hybrid DFT (HSE06) run on monoclinic lead chromate in No. 14 finished: lattice constant a = 6.844 Å, lattice constant b = 7.512 Å, lattice constant c = 8.826 Å, cell angle β = 126.51 degrees; vs expt.: b = 7.41, c = 6.779 Å (monazite-type monoclinic, 300 K, P21/n setting, powder XRD, on the paper's own axes)
PBE+D3 run on monoclinic BiBa6B3S12 in No. 14 finished: lattice constant a = 12.835 Å, lattice constant b = 21.024 Å, lattice constant c = 8.294 Å, cell angle β = 101.50 degrees
hybrid DFT (HSE06) run on orthorhombic CoLuC2 in No. 38 finished: lattice constant a = 3.418 Å, lattice constant b = 4.417 Å, lattice constant c = 5.975 Å; vs expt.: a = 3.423, b = 4.489, c = 5.992 Å (orthorhombic CeNiC2-type, 298 K, Amm2 setting, single crystal XRD, on the paper's own axes)
DFT (r2SCAN) run on YGa2 in P6/mmm finished: lattice constant a = 4.176 Å, lattice constant c = 4.135 Å; vs expt.: a = 4.217, c = 4.111 Å (diffraction)
HSE06+D3 run on scheelite-type strontium molybdate in No. 88 finished: lattice constant a = 5.368 Å, lattice constant c = 11.873 Å; vs expt.: a = 5.396, c = 12.025 Å
vdW-DF2 run on tetragonal cerium tetraboride in No. 127 finished: lattice constant a = 7.275 Å, lattice constant c = 4.157 Å; vs expt.: a = 7.198, c = 4.085 Å (D1_e (ThB4 type))
r2SCAN+rVV10 run on cubic AuSc in No. 221 finished: lattice constant a = 3.370 Å; vs expt.: a = 3.369 Å (experimental lattice constant quoted from earlier work)
AM05 run on lorándite TlAsS2 finished: lattice constant a = 6.185 Å, lattice constant b = 11.400 Å, lattice constant c = 12.568 Å, cell angle β = 105.16 degrees
DFT-PBE run on tetragonal CoZr2 in No. 140 finished: lattice constant a = 6.330 Å, lattice constant c = 5.521 Å; vs expt.: a = 6.36, c = 5.514 Å (303 K, powder XRD)
LAK run on alpha-germanium monosulfide finished: lattice constant a = 11.385 Å, lattice constant b = 3.615 Å, lattice constant c = 4.783 Å; vs expt.: a = 10.47, b = 3.64, c = 4.3 Å (295 K, on the paper's own axes)
optB86b-vdW run on orthorhombic InBiBa2S5 in No. 36 finished: lattice constant a = 4.175 Å, lattice constant b = 18.276 Å, lattice constant c = 12.756 Å; vs expt.: a = 4.253, b = 18.252, c = 12.685 Å (293 K, diffraction, on the paper's own axes)
DFT-PBE run on triclinic Ba6Al4B14O33 in No. 2 finished: lattice constant a = 7.102 Å, lattice constant b = 14.092 Å, lattice constant c = 14.860 Å, cell angle α = 86.84 degrees, cell angle β = 89.01 degrees, cell angle γ = 84.03 degrees
revPBE run on tetragonal Sr-122 in No. 139 finished: lattice constant a = 3.989 Å, lattice constant c = 12.345 Å; vs expt.: a = 3.928, c = 12.392 Å (tetragonal ThCr2Si2-type (122), powder X-ray diffraction)
SCAN run on orthorhombic CdTbCsSe3 in No. 63 finished: lattice constant a = 4.264 Å, lattice constant b = 16.072 Å, lattice constant c = 11.127 Å; vs expt.: a = 4.261, b = 15.832, c = 11.11 Å (153 K, diffraction, on the paper's own axes)
B3LYP run on Heusler Rh2MnGe in Fm-3m finished: lattice constant a = 6.130 Å; vs expt.: a = 5.993 Å (L21, 298 K)
optB88-vdW run on 1T-PtS2 in P-3m1 finished: lattice constant a = 3.598 Å, lattice constant c = 5.077 Å; vs expt.: a = 3.537 Å (CdI2 type)
AM05 run on RbTi2(PO4)3 in R-3c finished: lattice constant a = 8.386 Å, lattice constant c = 23.599 Å; vs expt.: a = 8.35, c = 23.43 Å (rhombohedral)
vdW-DF3-opt2 run on D019 lanthanum trialuminide finished: lattice constant a = 6.659 Å, lattice constant c = 4.593 Å; vs expt.: a = 6.662, c = 4.609 Å (hexagonal, Mg3Cd type)
AM05 run on cubic NiSc in No. 221 finished: lattice constant a = 3.124 Å; vs expt.: a = 3.171 Å (polycrystal, X-ray diffraction)
DFT-PBEsol run on orthorhombic neodymium(III) telluride in No. 62 finished: lattice constant a = 12.198 Å, lattice constant b = 4.367 Å, lattice constant c = 11.752 Å; vs expt.: a = 12.186, b = 4.387, c = 11.869 Å (153 K, diffraction, on the paper's own axes)
r2SCANh run on monoclinic CaSi2O5 finished: lattice constant a = 6.340 Å, lattice constant b = 8.373 Å, lattice constant c = 6.548 Å, cell angle β = 113.36 degrees; vs expt.: a = 6.342 Å (single crystal, single-crystal X-ray diffraction at room pressure, on the paper's own axes)
PBE0 run on monoclinic ZnB12O24H10 in No. 14 finished: lattice constant a = 11.628 Å, lattice constant b = 8.612 Å, lattice constant c = 8.703 Å, cell angle β = 102.13 degrees
rev-vdW-DF2 run on CdYb2S4 thiospinel finished: lattice constant a = 11.115 Å; vs expt.: a = 11.068 Å (spinel)
r2SCANh run on trigonal CsTa3O12Se2 in No. 164 finished: lattice constant a = 5.537 Å, lattice constant c = 10.648 Å; vs expt.: a = 5.515, c = 10.571 Å (293 K, diffraction)
optB88-vdW run on rutile magnesium fluoride in No. 136 finished: lattice constant a = 4.655 Å, lattice constant c = 3.073 Å; vs expt.: a = 4.623, c = 3.052 Å (rutile, single crystal, 298 K, single-crystal X-ray diffraction)
DFT (r2SCAN) run on antifluorite lithium oxide finished: lattice constant a = 4.584 Å; vs expt.: a = 4.61 Å (fluorite)
r2SCAN+D4 run on brucite magnesium hydroxide in No. 164 finished: lattice constant a = 3.135 Å, lattice constant c = 4.632 Å; vs expt.: a = 3.14, c = 4.76 Å (C6 type)
DFT (r2SCAN) run on monoclinic Hg3Tl2Te4 in No. 15 finished: lattice constant a = 13.045 Å, lattice constant b = 7.418 Å, lattice constant c = 14.267 Å, cell angle β = 117.31 degrees
MS2 run on CdI2-type magnesium iodide in No. 164 finished: lattice constant a = 4.169 Å, lattice constant c = 7.287 Å; vs expt.: a = 4.15, c = 6.89 Å (CdI2 type (C6))
rVV10 run on orthorhombic dicalcium cuprate in No. 71 finished: lattice constant a = 3.272 Å, lattice constant b = 3.832 Å, lattice constant c = 12.230 Å; vs expt.: a = 3.259, b = 3.779, c = 12.239 Å (diffraction, on the paper's own axes)
revPBE run on K3GdF6 in P21/c finished: lattice constant a = 6.587 Å, lattice constant b = 6.805 Å, lattice constant c = 11.500 Å, cell angle β = 124.35 degrees; vs expt.: a = 6.376, b = 6.592 Å (single crystal, single-crystal X-ray diffraction, on the paper's own axes)
rVV10 run on tetragonal Ag2Gd in No. 139 finished: lattice constant a = 3.794 Å, lattice constant c = 9.425 Å; vs expt.: a = 3.726 Å (C11 type)